{"formula": "Rb3SeF", "sg": "Pm-3m", "xc": "r²SCAN+rVV10", "volume per atom [A^3/atom]": 30}
{"formula": "fluorite-type niobium dihydride", "sg": "Fm-3m", "xc": "r²SCAN", "volume per atom [A^3/atom]": 8, "experimental value": "volume 7.92 Å³/atom (diffraction)"}